Within vdW-DF2, orthorhombic CoTeI in Pmmn is found to have a cell volume per atom of 30.3 Å3/atom.
tetragonal TaRu2Ag in I-4m2 was studied in r2SCAN+rVV10, where its E_f equals 0.17 eV per atom.
Within r2SCAN, MgScZn in P-62m is found to have a compression modulus of 65 GPa.
Within HSE06, tetragonal TiPt2Ni in P4/mmm is found to have an E_f of -0.87 eV per atom.
Within r2SCAN, trigonal NaInTiF6 in P312 is found to have an E_f of -3.15 eV per atom.
Within PET-OMAD-S (machine-learned potential), cubic ZrSi in Fm-3m is found to have an E_f of -0.74 eV per atom. When ZrSi (phase not stated) is measured, the formation enthalpy is -155 kJ/mol (298 K).
Within LAK, C15 TaCr2 (under uniaxial strain of +1% in the [111] direction) is found to have a cell volume per atom of 14.2 Å3/atom. Measurements on unstrained TaCr2 (P63/mmc) find a volume of 14.11 Å³/atom (diffraction).
Within PET-MAD-S 1.6 (machine-learned potential), hexagonal LuVN2 in P63/mmc (with the lattice vectors of LuNbN2) (remark: without LO-TO splitting) is found to have a top zone-centre optical mode of 657 1/cm.
tetragonal CsRb2KH4 in P4/mmm ((001) in-plane biaxial strain of -1.5%) was studied in N12, where its calculated lowest direct bandgap equals 2.259 eV.
Within r2SCAN, Pt2Cu5Ni in I4/mmm (+2% biaxial strain in the (100) plane) is found to have a lowest zone-center optical phonon frequency (negative if imaginary) of 56.24 1/cm.
hexagonal Mo2Co3Pt in P-6m2 was studied in EAM (force field), where its compression modulus equals 157 GPa.
Within SevenNet-l3i5 (machine-learned potential), monoclinic SnLa2TiO6 in P21/c is found to have a compression modulus of 123 GPa.
In5N2As3 in I-4m2 was studied in PET-OMat-S (machine-learned potential), where its lowest zone-center optical phonon frequency (negative if imaginary) equals 39.34 1/cm.
monoclinic CsLiTeBr4Cl2 in C2 was studied in HSE06, where its calculated bandgap energy equals 3.38 eV.
Within DD-RSH-CAM, wolframite-type GaTaO4 in P2/c (under uniaxial strain of +1% in the [100] direction) is found to have a calculated lowest direct bandgap of 6.612 eV.
tetragonal LaNiGe in I41md (with the lattice vectors of LaIrGe) was studied in SCAN+rVV10, where its near-Fermi-level density of states (DOS, window half-width ≈ 0.2 eV) equals 0.802 states/eV per atom.
Within r2SCAN, Hf2Au3Cu in P4mm is found to have a ρλ along the c-axis of 42.82 10⁻¹⁶ Ω m².
Within Stillinger-Weber (force field), HgZn7S6Te2 in P3m1 (+1% biaxial strain in the (0001) plane) is found to have a ΔE vs. the undeformed cell of 2.692 meV atom⁻¹ and a ⟨σ_∥⟩ (tension positive) of 1.853 GPa.
Within r2SCAN, monoclinic MgCuF4 in P21/c is found to have a cell volume per atom of 11.1 Å3/atom.
Within PET-OMAD-S+D3(BJ) (machine-learned potential), ZrSe5 in Cmcm (-0.8% uniaxial strain along [001]) is found to have a lowest zone-center optical phonon frequency (negative if imaginary) of 32.07 1/cm.
tetragonal Cu3AuAl4 in P4/mmm was studied in PBEsol, where its cell volume per atom equals 13.7 Å3/atom.
Within r2SCAN, NaCd2GaO4 in I-42m (on the lattice of AgCd2GaO4) is found to have a calculated bandgap energy of 1.45 eV.
Within PET-OMAD-S (machine-learned potential), In5Ga2Sb7 in R3m is found to have a second-order elastic constant C44 of 19.21 GPa, a VRH Poisson's ratio of 0.284, a Vickers hardness (empirical model) of 3.220 GPa, a polycrystalline longitudinal sound velocity of 3.538 km s⁻¹, a v_t (polycrystal) of 1.942 km s⁻¹ and a θ_D^el of 201.3 K.
Within r2SCAN, cubic KNaLiAlH6 in F-43m is found to have a static dielectric constant κ of 11.9.